## Ge2ZrTiO6 (space group Pmm2), under 3 GPa pressure
rSCAN results
calculated band gap: 1.78 eV

## Co4Hf4Ge7 (space group I4/mmm), -0.5% biaxial strain in the (001) plane
r²SCAN results
calculated band gap: 0.00 eV

## CdTeMoO6, ultrathin sheet, uniaxial ΔL/L_0 = -1.5% along the in-plane direction orthogonal to a shortest lattice vector
r²SCAN results
calculated band gap: 3.55 eV

## Zr3SiO8 (space group R-3m)
PBEsol results
calculated band gap: 2.57 eV

## 2H-WTe2 (space group P6_3/mmc)
GW (G0W0@LDA) results
calculated band gap: 1.12 eV
experimental value: WTe2 (6-layer polytype, Pmn21): band gap 0.03 eV (film, doped, 2 layers, 10 K, ARPES)

## AlSiGeNbO8 (space group I-4m2)
optB88-vdW results
calculated band gap: 3.49 eV

## SnGe5Si2 (space group P3m1), -0.5% uniaxial strain along [0001]
RPBE results
calculated band gap: 0.00 eV

## Cd5SeTe4 (space group I4/mmm), under 4 GPa pressure
PBEsol results
calculated band gap: 0.00 eV
experimental value: Cd5SeTe4 (alloy, F-43m) at ambient pressure: band gap 1.43 eV (photoluminescence)

## Al2ZnCSi (space group P3m1), under 3 GPa pressure
r²SCAN results
calculated band gap: 0.00 eV

## tungsten titanium silicide WTiSi2 (space group Pmm2), under biaxial strain of +2% in the (001) plane
TPSS results
calculated band gap: 0.00 eV

## strontium zirconium titanium oxide Sr2ZrTiO6 (space group I4/m)
HSEsol results
calculated band gap: 4.05 eV

## P, ultrathin sheet
RPBE results
calculated band gap: 1.06 eV

## hafnium zirconium niobium nitride HfZrNbN3 (space group Imm2)
LAK results
calculated band gap: 0.00 eV

## Sb4STe5 (space group Pm), +3% uniaxial strain along [001]
PBEsol+D3(BJ) results
calculated band gap: 0.27 eV

## Li2TaSbO6 (space group R3), -1.2% biaxial strain in the (11-20) plane
RPBE results
calculated band gap: 3.19 eV

## H2CoO2 (space group P-3m1), under biaxial strain of -0.5% in the (0001) plane
rev-vdW-DF2 results
calculated band gap: 0.00 eV